First-principles data

PbSn [Pm3̄m, #221] by DFT-PBEsol => E_form 0.03 eV per atom
Zn₂GeGa₅ [P3m1, #156] by PET-MAD-S 1.6 (machine-learned potential) => E_form 0.09 eV per atom
Bi₂Se₂ICl [Pmn2₁, #31] by DFT-r2SCAN (remark: doubtful: it includes the strain energy of another functional's geometry) => E_form -0.65 eV per atom
La₂YTi₃O₉ [P3̄m1, #164] by revPBE (remark: doubtful: it includes the strain energy of another functional's geometry) => E_form -2.94 eV per atom
KBiTi₂O₆ [P4/mmm, #123] by DFT-r2SCAN => E_form -2.62 eV per atom
PdIn [R3̄m, #166] by revPBE (remark: doubtful: it includes the strain energy of another functional's geometry) => E_form -0.33 eV per atom; vs expt.: PdIn (Pm-3m): formation enthalpy = -122.8 kJ/mol, or -0.6364 eV/atom (powder, 320 K, liquid-tin solution calorimetry)
HfTiGe₂ [P2₁/m, #11] by r2SCAN+SOC (remark: doubtful: it includes the strain energy of another functional's geometry) => E_form -0.65 eV per atom
CaGa5 [F-43m] by DFT-r2SCAN (remark: doubtful: it includes the strain energy of another functional's geometry) => E_form -0.14 eV per atom
Ga₂Al₂PSb₃ [Pm, #6] by PBE+D3 => E_form -0.20 eV per atom
Au₃Ag₅Sn₈ [Pm, #6] by DFT-PBEsol => E_form -0.10 eV per atom
phenacite-type Ge₃N₄, started as P63/m by DFT-PBE (remark: doubtful) => E_form 0.01 eV per atom; vs expt.: Ge3N4 (phase not stated): formation enthalpy = -61.9 kJ/mol (298 K)
Ti₄NbN₅ [C2/m, #12] by DFT-r2SCAN => E_form -1.82 eV per atom
Hf₂SnSiO₈ [I4̄m2, #119] by SevenNet-l3i5+D3(BJ) (machine-learned potential) => E_form -2.82 eV per atom
CuGaS₂ [P3m1, #156] by DFT-PBEsol => E_form -0.52 eV per atom
In4PAsSb2 [P3m1] by PET-MAD-S 1.6 (machine-learned potential) => E_form -0.26 eV per atom
Sc₅InN₆ [C2/m, #12] by SCAN (remark: doubtful: it includes the strain energy of another functional's geometry) => E_form -1.82 eV per atom